DFT results

Experiment gives MgSiN2 (Pna21) a highest zone-centre phonon of 1026 cm⁻¹ (wurtzite-derived orthorhombic, powder, Raman). orthorhombic MgSiN2 was studied in DFT (PBEsol) (remark: without LO-TO splitting), where its highest-frequency Γ mode without LO–TO splitting equals 946 cm^-1. Li3 O4 Ta1 (No. 13) was studied in r2SCANh (remark: without LO-TO splitting), where its highest-frequency Γ mode without LO–TO splitting equals 821 cm^-1. Within r2SCAN+U+rVV10, inverse trirutile Cr2WO6 (No. 136) (remark: without LO-TO splitting) is found to have a highest-frequency Γ mode without LO–TO splitting of 867 cm^-1. Within r2SCAN+U, Ni1 O3 V1 (No. 2) (remark: without LO-TO splitting) is found to have a highest-frequency Γ mode without LO–TO splitting of 712 cm^-1. C2 Cl9 Gd5 (No. 14) was studied in r2SCAN meta-GGA (remark: without LO-TO splitting), where its highest-frequency Γ mode without LO–TO splitting equals 1195 cm^-1. Within r2SCAN+U, Fe1 O6 V2 (No. 12) (remark: without LO-TO splitting) is found to have a highest-frequency Γ mode without LO–TO splitting of 926 cm^-1. Ga1 In1 Mg1 O4 (No. 160) was studied in r2SCANh (remark: without LO-TO splitting), where its highest-frequency Γ mode without LO–TO splitting equals 682 cm^-1. Ba3La4O9 (R3) was studied in HSE06 hybrid DFT (remark: without LO-TO splitting), where its highest-frequency Γ mode without LO–TO splitting equals 600 cm^-1. La2 O5 Re1 (No. 87) was studied in HSE06 hybrid DFT (remark: without LO-TO splitting), where its highest-frequency Γ mode without LO–TO splitting equals 791 cm^-1. Within r2SCANh, MgHgZn2S4 (I-4) (remark: without LO-TO splitting) is found to have a highest-frequency Γ mode without LO–TO splitting of 346 cm^-1. Within r2SCAN0, Ca1 Hg1 O2 (No. 166) (remark: without LO-TO splitting) is found to have a highest-frequency Γ mode without LO–TO splitting of 700 cm^-1. Within r2SCAN0, F6 Rb3 Y1 (No. 139) (remark: without LO-TO splitting) is found to have a highest-frequency Γ mode without LO–TO splitting of 502 cm^-1. Within r2SCAN meta-GGA, Ga6 La4 O15 (No. 46) (remark: without LO-TO splitting) is found to have a highest-frequency Γ mode without LO–TO splitting of 756 cm^-1. K2Fe2O(BO3)2 (P321) was studied in r2SCAN+U (remark: without LO-TO splitting), where its highest-frequency Γ mode without LO–TO splitting equals 1347 cm^-1. Ni2GeO4 (Fd-3m) was studied in r2SCAN+U (remark: without LO-TO splitting), where its highest-frequency Γ mode without LO–TO splitting equals 755 cm^-1. In experiments on In2Si2O7 (C2/m), the highest zone-centre phonon is 1175 cm⁻¹ (infrared spectroscopy). In2Si2O7 (C2/m) was studied in r2SCANh (remark: without LO-TO splitting), where its highest-frequency Γ mode without LO–TO splitting equals 1166 cm^-1. Within HSE06 hybrid DFT, Ba1 Nb2 O6 (No. 51) (remark: without LO-TO splitting) is found to have a highest-frequency Γ mode without LO–TO splitting of 855 cm^-1. Within HSE06 hybrid DFT, Sr3Al2O6 (P21) (remark: without LO-TO splitting) is found to have a highest-frequency Γ mode without LO–TO splitting of 854 cm^-1. Within HSE06 hybrid DFT, Y3GaO6 (Cmc21) (remark: without LO-TO splitting) is found to have a highest-frequency Γ mode without LO–TO splitting of 684 cm^-1. Within r2SCAN meta-GGA, Al4 Cd1 O7 (No. 15) (remark: without LO-TO splitting) is found to have a highest-frequency Γ mode without LO–TO splitting of 926 cm^-1. Cu2 O5 Sc2 (No. 33) was studied in r2SCAN+U (remark: without LO-TO splitting), where its highest-frequency Γ mode without LO–TO splitting equals 673 cm^-1. Ga1 Ge1 O3 (No. 162) was studied in r2SCAN meta-GGA (remark: without LO-TO splitting), where its highest-frequency Γ mode without LO–TO splitting equals 797 cm^-1. Within HSEsol, As1 Ba2 Cl1 (No. 141) (remark: without LO-TO splitting) is found to have a highest-frequency Γ mode without LO–TO splitting of 144 cm^-1. Within r2SCAN+rVV10, Al1 La3 O6 (No. 36) (remark: without LO-TO splitting) is found to have a highest-frequency Γ mode without LO–TO splitting of 723 cm^-1. Within r2SCAN+U, Mg1 Mo2 O7 (No. 205) (remark: without LO-TO splitting) is found to have a highest-frequency Γ mode without LO–TO splitting of 1015 cm^-1. In the lab, Ba2SiO4 (Pnma) shows a highest zone-centre phonon of 910 cm⁻¹ (powder, Raman). orthorhombic Ba2SiO4 (Pnma) was studied in r2SCAN meta-GGA (remark: without LO-TO splitting), where its highest-frequency Γ mode without LO–TO splitting equals 933 cm^-1. Within r2SCAN+U, Mn2V3O8 (C2/m) (remark: without LO-TO splitting) is found to have a highest-frequency Γ mode without LO–TO splitting of 690 cm^-1. Within r2SCAN+rVV10, S3 Sb1 Sc1 (No. 11) (remark: without LO-TO splitting) is found to have a highest-frequency Γ mode without LO–TO splitting of 330 cm^-1. Within r2SCANh, Ba3 O8 Ta2 (No. 166) (remark: without LO-TO splitting) is found to have a highest-frequency Γ mode without LO–TO splitting of 892 cm^-1. Within r2SCANh, Cd1 Mg30 O32 Zn1 (No. 123) (remark: without LO-TO splitting) is found to have a highest-frequency Γ mode without LO–TO splitting of 663 cm^-1. La4 O9 Zn3 (No. 62) was studied in r2SCAN0 (remark: without LO-TO splitting), where its highest-frequency Γ mode without LO–TO splitting equals 698 cm^-1. O6 Sn1 Sr1 Te1 (No. 149) was studied in r2SCAN meta-GGA (remark: without LO-TO splitting), where its highest-frequency Γ mode without LO–TO splitting equals 686 cm^-1.